Calculated properties

According to r2SCAN meta-GGA, Cu₃TaSe₂S₂ in #35 has a magnetic moment per atom of 0.0 μ_B/atom.
At the r2SCAN meta-GGA level, Heusler Co₂TiAl shows a magnetic moment per atom of 0.0 μ_B/atom. Experimentally, it has a saturation moment per atom of 0.185 μB.
At the r2SCAN+rVV10 level, potassium lithium cadmium telluride (KLiCdTe₂) in #119 shows a magnetic moment per atom of 0.0 μ_B/atom.
According to r2SCAN meta-GGA, praseodymium oxide (Pr₂O₃) in #15 (remark: 4f moments left out) has a magnetic moment per atom of 0.0 μ_B/atom.
According to GGA-PBE, Co2Si in Pnma has a magnetic moment per atom of 0.2 μ_B/atom.
At the r2SCAN meta-GGA level, ruthenium zinc boride (Ru₂ZnB₂) in #65 shows a magnetic moment per atom of 0.0 μ_B/atom.
According to r2SCAN meta-GGA, LiPO₃ in #122 has a magnetic moment per atom of 0.0 μ_B/atom.
According to r2SCAN+rVV10, Bi4Te3Se3 in R3m has a magnetic moment per atom of 0.0 μ_B/atom.
At the r2SCAN+U+rVV10 level, iron bromide (FeBr₂) in #58 shows a magnetic moment per atom of 0.0 μ_B/atom. In the lab, FeBr2 (P-3m1) shows a saturation moment per atom of 1.416 μB (in a saturating field, 4.2 K, magnetization above the metamagnetic transition at 3.15 T).
At the r2SCAN+rVV10 level, magnesium manganese telluride (MgMn₃Te₄) in #51 shows a magnetic moment per atom of 0.0 μ_B/atom.
According to r2SCAN+U+rVV10, CrPO4 in Imma has a magnetic moment per atom of 0.0 μ_B/atom.
According to r2SCAN meta-GGA, the Gd-Mg-Pd-Ag compound GdMg₄Pd₄Ag in #83 has a magnetic moment per atom of 0.0 μ_B/atom.
At the r2SCAN meta-GGA level, zirconium niobium carbide (Zr₂Nb₅C₂) in #129 shows a magnetic moment per atom of 0.0 μ_B/atom.
At the GGA-PBE level, Pb₂S₃O₆(SO₄) in #5 shows a magnetic moment per atom of 0.0 μ_B/atom.
At the r2SCAN meta-GGA level, uranium platinum boride (UPtB₄) in #65 shows a magnetic moment per atom of 0.0 μ_B/atom.
According to r2SCAN meta-GGA, CaMgPt in Pnma has a magnetic moment per atom of 0.0 μ_B/atom.
According to HSEsol, cesium scandium tin telluride (CsScSn₂Te₆) in #1 has a magnetic moment per atom of 0.0 μ_B/atom.
At the HSEsol level, magnesium cadmium sulfide (Mg₃CdS₄) in #221 shows a magnetic moment per atom of 0.0 μ_B/atom.
At the r2SCAN+rVV10 level, LaBeSiSb in #129 shows a magnetic moment per atom of 0.0 μ_B/atom.
According to r2SCAN+U, lithium chromium molybdenum fluoride (Li₃Cr₅MoF₁₈) in #150 has a magnetic moment per atom of 0.6 μ_B/atom.
According to PBE0, Si₃O₄BrCl₃ in #5 has a magnetic moment per atom of 0.0 μ_B/atom.
According to r2SCAN+U, iron aluminum oxide (FeAlO₃) in #148 has a magnetic moment per atom of 0.0 μ_B/atom. In the lab, FeAlO3 (orthorhombic, Pna21) shows a saturation moment per atom of 0.08 μB (powder, approximate, spontaneous magnetization per Fe).
According to r2SCAN meta-GGA, MoCrBH in #127 has a magnetic moment per atom of 0.0 μ_B/atom.
According to r2SCAN meta-GGA, bismuth manganese telluride (BiMn₃Te₂) in #166 has a magnetic moment per atom of 0.7 μ_B/atom.